Simulation summary

When zinc-blende InAs is calculated with GFN1-xTB (tight binding), the mean atomic volume is 28.2 Å^3/atom. In the lab, it shows a volume of 27.79 Å³/atom (diffraction).
When Hf1 Si8 Ti1 W1 Zr1 [P2] is calculated with PET-MAD-S 1.6 (machine-learned potential), the mean atomic volume is 14.9 Å^3/atom.
We ran PET-OMat-S+D3(BJ) (machine-learned potential) on 3R-MoS2 [R3m] and found that its mean atomic volume is 17.5 Å^3/atom. In the lab, it shows a volume of 17.68 Å³/atom (diffraction).
We ran PET-MAD-S 1.6 (machine-learned potential) on β-Si3N4 [P6_3/m] and found that its mean atomic volume is 10.4 Å^3/atom. As measured, it has a volume of 10.39 Å³/atom (150 K, diffraction).
We ran revTPSS on rock-salt ZrN [Fm-3m] and found that its mean atomic volume is 12.0 Å^3/atom. Measurements on it find a volume of 11.99 Å³/atom (diffraction).
When C1 Si10 Sn1 [C222] is calculated with PET-OMAD-S (machine-learned potential), the mean atomic volume is 18.8 Å^3/atom.
When Bi1 Sb1 Se1 Te2 [C2/m] is calculated with DFT-LDA, the mean atomic volume is 30.7 Å^3/atom.
When Au4 Lu1 Zr1 [C2/m] is calculated with GGA-PBE, the mean atomic volume is 19.6 Å^3/atom.
We ran SevenNet-0+D3(BJ) (machine-learned potential) on cubic CaTiO3 [Pm-3m] and found that its mean atomic volume is 11.5 Å^3/atom. Experiment gives CaTiO3 (Pnma) a volume of 11.17 Å³/atom (298 K, diffraction).
We ran PET-OMat-S (machine-learned potential) on In1 K1 S2 [R-3m] and found that its mean atomic volume is 24.7 Å^3/atom. In the lab, In1 K1 S2 (C2/c) shows a volume of 27.91 Å³/atom (diffraction).
We ran PET-OMAD-S (machine-learned potential) on HfSnGeSi3N8 [Pm] and found that its mean atomic volume is 12.6 Å^3/atom.
When Al2 La1 Lu5 O12 [Cm] is calculated with MACE-MPA-0+D3(BJ) (machine-learned potential), the mean atomic volume is 12.7 Å^3/atom.
We ran PBEsol+D3 on Al1 As3 In4 P1 Sb1 [P1] and found that its mean atomic volume is 27.4 Å^3/atom.
We ran PET-OMat-S (machine-learned potential) on zinc-blende GaSb [F-43m] and found that its mean atomic volume is 30.0 Å^3/atom.
We ran GGA-PBEsol on Li3 Sr1 [Fm-3m] and found that its mean atomic volume is 29.6 Å^3/atom.
We ran r²SCAN on MgCdSSe [P3m1] and found that its mean atomic volume is 25.7 Å^3/atom.
When CuPt-ordered InGaSb2 [R3m] is calculated with PET-MAD-S 1.6+D3(BJ) (machine-learned potential), the mean atomic volume is 31.5 Å^3/atom.
We ran GGA-PBE on Al1 In3 P1 Sb3 [Pmm2] and found that its mean atomic volume is 31.9 Å^3/atom.
We ran GGA-PBEsol on N2 W1 Zr1 [P-6] and found that its mean atomic volume is 11.7 Å^3/atom.
When Ge5 S3 Se5 Sn3 [Pm] is calculated with rev-vdW-DF2, the mean atomic volume is 24.0 Å^3/atom.
When In1 Te1 [P-6m2] is calculated with MACE-MPA-0+D3(BJ) (machine-learned potential), the mean atomic volume is 35.2 Å^3/atom. As measured, In1 Te1 (Fm-3m) has a volume of 29.22 Å³/atom (diffraction).
We ran GGA-PBEsol on Li1 N1 O2 [Imm2] and found that its mean atomic volume is 10.1 Å^3/atom.
When CaF2 [Fm-3m] is calculated with revPBE, the mean atomic volume is 14.6 Å^3/atom. Measurements on it find a volume of 13.59 Å³/atom (diffraction).
We ran GGA-PBEsol on ZnGeN2 [R-3m] and found that its mean atomic volume is 9.5 Å^3/atom. Experiment gives ZnGeN2 (Pna21) a volume of 11.40 Å³/atom (diffraction).